Calculated properties

compound & space group & case & theory & remark & result & measured \\
\hline
SnGe$_3$Si$_2$N$_8$ & Pm & - & GGA-PBE & - & unit-cell edge length a 8.036 Å; lattice constant b 3.100 Å; lattice parameter c 8.134 Å; ρ$_{calc}$ 4.734 g/cc; mean nearest-neighbour (NN) spacing 1.802 Å; conventional unit cell angle β 119.1 deg & - \\
ordered CoGe$_{0.25}$Si$_{0.75}$ & R3 & uniaxial strain ∥ [1$\bar{1}$00]: +1% & GGA-PBEsol & - & calculated band gap 0.00 eV & - \\
3R-MoSSe & R3m & - & r2SCAN+rVV10 & - & V/N 19.2 Å3/atom & - \\
Cr$_2$O$_3$ & R$\bar{3}$c & under uniaxial strain of +2.25% in the [11$\bar{2}$0] direction, other dimensions fixed & GGA-PBEsol & - & magnetization M 0.00 Bohr magnetons per atom & - \\
In$_4$Te$_2$SeS & P3m1 & ordered, space group P3m1, 25% unlike pairs & PET-OMAD-S+D3(BJ) (machine-learned potential) & - & V/N 29.2 Å3/atom & - \\
TiW$_3$ & P2/m & under uniaxial strain of +1.5% in the [001] direction, other dimensions fixed & GGA-PBEsol & - & electronic density of states near the Fermi level (within about 0.2 eV) 0.877 states/eV per atom & - \\
W$_2$Mo$_5$ & C2/m & uniaxial strain ∥ [001]: -1% & WC & - & V/N 15.5 Å3/atom & - \\
PtAl$_7$ & Pmmm & - & GGA-PBEsol & - & V/N 15.5 Å3/atom & - \\
Ni2OSBr2 & Pmm2 & - & rev-vdW-DF2 & - & first-shell Br bond distance (max.) 2.421 Å & - \\
TaS$_2$ & - & ultrathin sheet & BLYP & - & WF 5.64 eV & - \\
GeBiSbSe$_4$ & R3m & - & PET-OMat-S (machine-learned potential) & doubtful: it relaxed to a cell whose proportions differ from the given one's by over 8% & K$_0$ 37 GPa & - \\
CsLi3S2 & P-3m1 & +1% biaxial strain in the (0001) plane & PW91 & - & V/N 34.1 Å3/atom & - \\
FeSn$_2$ & Fmmm & uniaxial strain ∥ [001]: -2% & GGA-PBE & - & first-shell Sn bond distance (max.) 3.497 Å; average Poisson strain 0.415 % & - \\
Na$_2$MnP$_2$O$_7$ & Imma & - & r²SCAN & - & largest local magnetic moment (spin contribution) 4.540 μB & - \\
ordered Ta$_{1.5}$Nb$_{1.5}$Si & R32 & - & LAK & - & electronic density of states near the Fermi level (within about 0.2 eV) 1.066 states/eV per atom & - \\
hexagonal diamond Si & - & uniaxial strain ∥ [0001]: +0.8% & r²SCAN & - & direction-averaged hole mass m$_h$ (harmonic mean) 0.264 m₀; energy relative to the unstrained structure 0.863 meV per atom; axial stress under uniaxial loading (tensile positive) 1.724 GPa & unstrained Si (Fd-3m): hole mass = 0.54 m_e \\
InS & P$\bar{6}$m2 & (0001) plane strained biaxially by +3%, remaining dimensions unchanged & LDA & without LO-TO splitting & highest optical phonon frequency at Γ 277 cm-1 & unstrained InS (Pnnm): highest zone-centre phonon = 317.6 cm⁻¹ (single crystal, 300 K, Raman scattering) \\
Mg5S4Se & I-4m2 & - & LAK & - & direction-averaged hole mass m$_h$ (harmonic mean) 1.074 m₀ & - \\
GaAs & P6$_3$/mmc & - & AM05 & - & electronic density of states near the Fermi level (within about 0.2 eV) 0.444 states/eV per atom; average Fermi velocity 8.583 10⁵ m/s & - \\
cubic perovskite CsCdF3 & Pm-3m, #221 & biaxially strained by +1% in the (001) plane & SevenNet-0 (machine-learned potential) & without LO-TO splitting & highest optical phonon frequency at Γ 338 cm-1 & - \\
TiZn$_2$ & P6$_3$/mmc & - & revPBE & - & electronic density of states near the Fermi level (within about 0.4 eV) 0.635 states/eV per atom; spin polarisation near the Fermi level -11.68 %; largest local magnetic moment (spin contribution) 1.012 μB & - \\
PtNiGe$_2$ & P2$_1$/m & biaxially strained by +1% in the (001) plane & PW91 & - & electronic density of states near the Fermi level (within about 0.2 eV) 0.373 states/eV per atom & - \\
AgAlSb$_4$O$_{12}$ & P2/m & - & GGA-PBE & - & unit-cell edge length a 4.595 Å; lattice constant b 9.193 Å; lattice parameter c 5.281 Å; ρ$_{calc}$ 6.061 g/cc; mean nearest-neighbour (NN) spacing 2.016 Å; conventional unit cell angle β 91.69 deg & - \\
YAgSTe & Pmm2 & biaxially strained by +1% in the (001) plane & LDA & - & energy relative to the unstrained structure 1.516 meV per atom; half-trace of the in-plane stress tensor (compression negative) 1.014 GPa & - \\
PtNiAl$_2$ & P4/mmm & shear strain of +2.25% between the [010] and [001] directions & GGA-PBEsol & - & lowest Γ-point phonon frequency excluding acoustic modes (imaginary reported as negative) 109.2 cm-1 & - \\
Li$_3$Cd & Fm$\bar{3}$m & under uniaxial strain of +1.5% in the [111] direction, other dimensions fixed & LDA & doubtful: the k-mesh, or the interpolation on it, may be too coarse & electronic density of states near the Fermi level (within about 0.2 eV) 0.451 states/eV per atom; average Fermi velocity 7.691 10⁵ m/s & - \\
Cs$_3$Cl$_2$Br & P$\bar{3}$m1 & - & GGA-PBE & without LO-TO splitting & highest optical phonon frequency at Γ 94 cm-1 & - \\
WAsBr & P$\bar{6}$m2 & at p = 1.5 GPa & PBE+D3(BJ) & - & V/N 18.7 Å3/atom & - \\
GeScSbSe4 & I-4m2 & +2.4% uniaxial strain along [001], other dimensions held & GGA-PBEsol & - & energy relative to the unstrained structure 5.147 meV per atom; axial stress under uniaxial loading (tensile positive) 2.723 GPa & - \\
half-Heusler DyPtBi & - & biaxially strained by -2.25% in the (001) plane & GGA-PBE & - & V/N 25.4 Å3/atom & - \\
WSSe & P3m1 & - & HSE06@PBE & - & calculated min. direct gap 1.471 eV & WSSe (alloy, P63/mmc): optical gap = 1.77 eV (1 layer, micro-photoluminescence peak) \\
LaRu$_3$Si$_2$ & P6/mmm & (10$\bar{1}$0) plane strained biaxially by +2%, remaining dimensions unchanged & GGA-PBEsol & - & mean nearest-neighbour (NN) spacing 2.581 Å; shortest La–X distance (X in the first shell) 3.249 Å; first-shell La bond distance (max.) 3.645 Å & - \\